DFT results

formula; space group; case; method; result; experiment
LiGe₂N₃; Cmc2₁; -; evGW0 from r2SCAN; Eg^dir (evGW₀) 5.02 eV; band gap 4.16 eV
Bi₂SnI₂; R3̄m; -; HSE06 with spin-orbit coupling; HSE06 band gap including spin–orbit coupling 0.00 eV; -
Y₂GeN₂; P4/nmm; -; r2SCAN+rVV10; magnetization M 0.0 μB/atom; -
ordered Cs₀.₅K₀.₅Sn; C2/c; temperature: 300; Boltzmann equation in PET-MAD, on a structure that the potential relaxed and DFT didn't; "off-diagonal share of the lattice thermal conductivity at 300 K in an MLIP-based BTE calculation 34 %; Γ_4ph/Γ_total of heat-carrying modes (300 K, BTE, ML potential) 15 %; phonon MFP at 50% of cumulative κL at 300 K from the Boltzmann transport equation with an MLIP 6.6 nm"; -
NiPdBe₂; P4/mmm; -; r2SCAN meta-GGA; average volume per atom 10 A^3/atom; -
AlB2-type TiB₂; -; -; DFT (PBEsol); electron-phonon resistivity at 300 K 6 μΩ-cm; resistivity 6.6 μΩ cm (single crystal, 298 K, four-point ac impedance)
Mg₃Pd₃InSb₂; P3m1; -; r2SCAN meta-GGA; magnetization M 0.0 μB/atom; -
Ca₂MgGaN₃; Cm; -; r2SCAN meta-GGA; static dielectric constant ε0 15; -